First-principles data

HSE06+D3(BJ) predicts that a sheet of Tl2Ga2SeSTe2 has a calculated VBM–CBM gap of 1.72 eV. DFT (PBEsol) predicts that ordered Mg0.5Zn0.5O (R3m) (under biaxial strain of -2.4% in the (0001) plane) has a lattice parameter a of 3.157 Å, a length of lattice vector c of 15.99 Å, a theoretical density of 4.392 g/cm3, a mean nearest-neighbour (NN) spacing of 1.951 Å, a distance from magnesium to the closest atom in its first coordination shell of 1.941 Å and a longest Mg bond length in the first coordination shell of 1.965 Å. PBE+D3(BJ) gives ZrMoS3Te (P3m1) a DOS within ~0.2 eV of EF of 0.623 states/eV per atom. DFT-LDA gives RbHf2PCl6 (P4/mmm) a DOS within ~0.2 eV of EF of 1.103 states/eV per atom. PBE+D3(BJ) gives ordered WSe1.25Te0.75 (P3m1) (under biaxial strain of -2.4% in the (0001) plane) a lattice parameter a of 3.279 Å, a length of lattice vector c of 26.53 Å, a theoretical density of 10.17 g/cm3, a mean nearest-neighbour (NN) spacing of 2.574 Å, a distance from selenium to the closest atom in its first coordination shell of 2.527 Å and a longest Se bond length in the first coordination shell of 2.537 Å. vdW-DF-cx gives SrPbRu2O6 (I-42m) a total magnetic moment per atom of 0.30 μB per atom. PBE+D3(BJ) gives WReS2Te2 (P-6m2) a theoretical density of 9.618 g/cm3, a mean nearest-neighbour (NN) spacing of 2.566 Å, a lattice parameter a of 3.236 Å, a length of lattice vector c of 13.12 Å and an average W-site bond length (6 nearest neighbors) of 2.428 Å. HSE06@PBE predicts that LaNbO4 (lanthanum orthoniobate) (Cmmm) has a calculated VBM–CBM gap of 3.94 eV. Experiment gives LaNbO4 (C2/c) an optical gap of 4.35 eV (from a fit that allows for excitons, at an unstated temperature, by diffuse reflectance, on a powder). DFT (r2SCAN) gives Na3V5O14 (P31m) a total magnetic moment per atom of 0.00 μB per atom. DFT (PBEsol) gives NaLiNb2O6 (R3) (-0.8% uniaxial strain along [0001]) a conduction-band effective mass of 1.20 m_e. PET-MAD-S 1.6+D3(BJ) (machine-learned potential) gives BaZnSbF (P4/nmm) (in the unit cell of BaZnAsF) a C44 of 34.17 GPa, a νH of 0.335, an aggregate compressional wave velocity VP of 4.242 km/s, a transverse wave speed cT in a polycrystalline solid of 2.113 km/s and a Debye temperature from elastic constants of 255.6 K. PET-OMAD-S+D3(BJ) (machine-learned potential) predicts that ordered In0.5Al0.5P (P-4m2) (+0.5% strain applied along the [110] axis) has a lowest optical-branch frequency at the BZ center (negative for an imaginary mode) of 84.07 cm-1. DFT (r2SCAN) gives PbSrTiZrO6 (F-43m) (remark: doubtful) a conduction-band effective mass of 0.70 m_e. DFT (PBE) predicts that Hf2ZrTiO8 (P-42m) (under biaxial strain of -4.5% in the (001) plane) (remark: doubtful) has a hole effective mass (harmonic mean over directions) of 2.598 m_e and a strain energy Es of 65.89 meV per atom. DFT (PBEsol) predicts that ordered Hf0.75Zr0.25O2 (P-42m) (under biaxial strain of -0.5% in the (001) plane) has a strain energy Es of 1.165 meV per atom and an average in-plane normal stress (+ tensile, − compressive) of -3.064 GPa. DFT (PBE) predicts that a two-dimensional structure of ordered W0.5Mo0.5O3 (remark: doubtful) has an E_vac − E_CBM of 7.49 eV. GFN1-xTB (tight binding) gives Al5InAs3P3 (P1) a volume per atom of 22.1 Å³/atom. r²SCAN0 gives GaIn3N4 (P-43m) a calculated minimum direct band gap of 1.927 eV. rSCAN predicts that CdSnSeTe (Pmm2) has a DOS within ~0.2 eV of EF of 0.114 states/eV per atom. DFT (PBEsol) predicts that B2 CoGa (Pm-3m) has a volume per atom of 11.4 Å³/atom. When it is measured, the volume is 11.92 Å³/atom (diffraction). DFT-LDA predicts that Ag2FeNi3O8 (R-3m) has a theoretical density of 6.803 g/cm3, a mean nearest-neighbour (NN) spacing of 1.920 Å, a lattice parameter a of 5.930 Å, a length of lattice vector c of 13.84 Å and an average Ag-site bond length (4 nearest neighbors) of 2.097 Å. r²SCAN+D3(BJ) gives InTaSe4 (P-6m2) (P = 0.5 GPa) a volume change of -1.508 %. DFT (r2SCAN) gives a sheet of In2SeS a calculated VBM–CBM gap of 2.07 eV. PBEsol+D3 gives InGaAlAs3 (Cm) (+1% uniaxial strain along [001]) a hole effective mass (harmonic mean over directions) of 0.106 m_e.